First-principles data

YVO4 [I41/amd] by revPBE+D3 (remark: of the electrons alone, at long wavelengths) => refractive index n 2.05, birefringence Δn 0.200; vs expt.: refractive index = 1.98 (zircon type, at 589 nm, synthetic), size of the birefringence = 0.2225 (single crystal, at 633 nm, 298 K)
zinc aluminate spinel [No. 227], r2SCAN-optimized structure by PBE0 => theoretical band-gap energy 6.72 eV
zinc orthogermanate (Zn2GeO4) [No. 148] by MS2 => theoretical band-gap energy 2.29 eV; vs expt.: band gap = 4.4 eV (powder, diffuse reflectance)
cubic nickel diselenide by PBE0 => ΘD 361 K; vs expt.: Debye temperature = 297 K (calorimetric, low-temperature limit)
H-phase Ti2AlC by rev-vdW-DF2 => net spin moment 0.00 μB/atom
Ba2GaSe4 [No. 14] by MS2 => a-axis lattice constant 13.272 Å, b 6.464 Å, lattice constant c 20.789 Å, lattice parameter β 104.15 degrees; vs expt.: a = 13.239, b = 6.431, c = 20.643 Å (single crystal, single-crystal X-ray diffraction, on the paper's own axes)
TiNiSb [No. 216] by r2SCAN+D4 (remark: in its own antiferromagnetic order) => net spin moment 0.00 μB/atom
D019 YAl3 [P63/mmc] by GGA-PBEsol => a-axis lattice constant 6.244 Å, lattice constant c 4.548 Å; vs expt.: a = 6.276, c = 4.582 Å
alpha-beryllium dichloride by vdW-DF2 => average volume per atom 23.0 A^3/atom; vs expt.: volume = 22.58 Å³/atom (diffraction)
strontium gallate (SrGa2O4) [No. 14] by r²SCAN => binding energy per atom relative to free atoms 5.15 eV per atom
monoclinic dilithium carbonate by revPBE => formation energy -1.81 eV per atom; vs expt.: formation enthalpy = -1219 kJ/mol (298 K)
8H hexagonal perovskite LiBa4Ta3O12 by r2SCAN+D3 => average volume per atom 13.8 A^3/atom; vs expt.: volume = 13.91 Å³/atom (diffraction)
K3SmAs2S8 [C2/c] by HSEsol => formation energy -1.04 eV per atom
gadolinium copper oxide (Gd2CuO4) [No. 139] by revPBE+D3 => average volume per atom 12.7 A^3/atom; vs expt.: volume = 12.85 Å³/atom (diffraction)
NaBa2Cu3S5 [C2/m] by r2SCAN-L => formation energy -1.15 eV per atom
Sr3Cr2O8 [No. 166] by r2SCAN+U => spin moment per Cr atom 0.78 Bohr magnetons
chalcopyrite silver gallium diselenide, r2SCAN-optimized structure by DD-r2SCANH with spin-orbit coupling => theoretical band-gap energy 1.53 eV; vs expt.: band gap = 1.8 eV (chalcopyrite, 298 K, direct)
LiBa4Ga5Se12 [No. 114] by PBE+D3 => formation energy -1.24 eV per atom
Ti3SiC2 [P63/mmc] by HSE06+D3 => a-axis lattice constant 3.006 Å, lattice constant c 17.376 Å; vs expt.: a = 3.07, c = 17.67 Å
monoclinic CuMnO2 by r²SCAN => formation energy -1.53 eV per atom
ReSi [P213] by GGA-PBEsol => formation energy -0.36 eV per atom; vs expt.: formation enthalpy = -52.7 kJ/mol (cubic, 298 K, uncertainty 20.9 kJ/mol)
Mn5Si3O12 garnet by GGA-PBE (remark: in the listed cell's axes, as a mean over any domains of the calculated I4_1/acd structure) => elastic stiffness constant C11 209 GPa, elastic stiffness constant C12 98.9 GPa, elastic stiffness constant C13 98.9 GPa, elastic stiffness constant C33 209 GPa, elastic stiffness constant C44 41.8 GPa, elastic stiffness constant C66 41.8 GPa
alpha-stannous sulfide [No. 62] by OFR2 => theoretical band-gap energy 0.81 eV; vs expt.: band gap = 1.05 eV (alpha-SnS, orthorhombic Pnma)
skutterudite CeRu4P12 by optB86b-vdW => a-axis lattice constant 8.069 Å; vs expt.: a = 8.038 Å (X-ray diffraction)